DFT (r2SCAN) run on Ge2SnN4 (R3m) (remark: doubtful) finished: hole effective mass (harmonic mean over directions) = 1.140 m0
DFT-PBE run on monoclinic ordered Si0.5Ge2.5N4 (Pm, No. 6), neutral N vacancy defect (site 1 of 8), calculated in a cell of 28 atoms (remark: doubtful: the moment doesn't fit the electron count, so bands are partly filled on this k-mesh) finished: net magnetic moment of the simulation cell (spin only) = 0.890 Bohr magnetons, maximum atom-resolved spin moment = 0.160 Bohr magnetons
PET-MAD-S 1.6 (machine-learned potential) run on trigonal AlInScN3 (P3m1, No. 156) finished: heat of formation = -1.12 eV/atom
DFT (LDA) run on rhombohedral ordered In0.5Ga0.5Se (R3m, No. 160), Pb-on-Ga substitution, 14.3% Pb doping (remark: doubtful) finished: net magnetic moment of the simulation cell (spin only) = 0.425 Bohr magnetons, maximum atom-resolved spin moment = 0.104 Bohr magnetons
PET-MAD-S 1.6+D3(BJ) (machine-learned potential) run on monoclinic ordered Sb2S0.5SeTe1.5 (Cm, No. 8) finished: mean atomic volume = 29.6 Å^3/atom
DFT-PBEsol run on monoclinic ordered Ga0.25Al0.75As0.5Sb0.25P0.25 (Pm, No. 6) finished: bulk modulus B = 69 GPa
HSE03 run on (11-20)-oriented hexagonal cadmium telluride surface (P63mc, No. 186), t_film = 9.2 Å finished: calculated VBM–CBM gap = 2.30 eV [experiment: CdTe (wurtzite, P63mc): band gap 1.53 eV (nanostructure, micro-photoluminescence)]
MEAM (force field) run on rhombohedral Co3Fe3Mn2 (R-3m, No. 166) finished: mean atomic volume = 11.7 Å^3/atom
DFT-PBE run on antifluorite diiridium phosphide, C-on-P substitution, 1/8 substitution finished: ΔE_sub = 4.09 eV
DFT (LDA) run on (110)-oriented monoclinic Pb2Na3 surface (C2/m, No. 12), t_film = 15.2 Å (remark: doubtful) finished: average DOS within approximately ±0.2 eV of the Fermi level = 0.494 states/eV per atom
DFT-PBEsol run on (11-20)-oriented rhombohedral InAgSSe surface (R3m, No. 160), t_film = 7.7 Å finished: conduction band minimum below the vacuum level = 4.44 eV
DFT (r2SCAN) run on (001)-oriented germanium-III surface, 9.0 Å film with H-terminated surfaces finished: calculated VBM–CBM gap = 1.60 eV
DFT-PBE run on rhombohedral ordered In0.5Al0.5GaO3 (R3, No. 146), Cd-on-In substitution, 1/4 substitution finished: net magnetic moment of the simulation cell (spin only) = 1 Bohr magnetons, maximum atom-resolved spin moment = 0.109 Bohr magnetons
DFT-PBE run on rhombohedral CuAgBr2 (R3m, No. 160) finished: Debye characteristic temperature from elastic data = 130.9 K
DFT-PBEsol run on 3R-molybdenum disulfide (R3m, No. 160), 2D form, layer count 2 (remark: doubtful) finished: conduction band minimum below the vacuum level = 4.39 eV [experiment: MoS2 (P63/mmc): electron affinity 4 eV]
DFT-PBE run on (110)-oriented zinc-blende Si0.5Ge0.5 surface, 7.9 Å film with H-terminated surfaces finished: conduction band minimum below the vacuum level = 3.26 eV
WC run on (100)-oriented orthorhombic Pb2SnSe2Te surface (Immm, No. 71), t_film = 6.5 Å (remark: doubtful) finished: work function φ = 4.13 eV
HSE06+D3(BJ) run on (010)-oriented H-lanthanum borate surface (P21/m, No. 11), t_film = 7.7 Å finished: calculated E_g^dir = 5.315 eV
DFT-PBE run on rhombohedral ordered Ge1.5Si1.5N4 (R3, No. 146), C-on-N substitution (next to 3 Ge), 1/16 substitution finished: cell parameter a = 9.551 Å, unit cell dimension c = 5.785 Å, average distance from the dopant site to its 3 nearest neighbors = 1.884 Å, change in cell volume per atom = 1.089 %
DFT (r2SCAN) run on monoclinic W3Ti3C5 (Cm, No. 8), vanadium-on-Ti substitution (site 1 of 2), 1/9 substitution finished: average DOS within approximately ±0.4 eV of the Fermi level = 0.360 states/eV per atom
DFT (r2SCAN) run on δ′-NbN (P63/mmc), neutral N interstitial, 36-atom cell finished: average DOS within approximately ±0.4 eV of the Fermi level = 0.182 states/eV per atom
DFT-PBEsol run on tetragonal Mn2BaP2 (I4/mmm, No. 139), C-on-P substitution, 1/10 substitution finished: ΔE_sub = 1.91 eV
PW91 run on β-Ga2O3 (C2/m), (100) surface, 6.0 Å film finished: E_vac − E_VBM = 7.12 eV
DFT-PBEsol run on (010)-oriented orthorhombic Si2As2O surface (Cmc21, No. 36), t_film = 6.3 Å finished: surface energy per unit area = 0.17 J/m2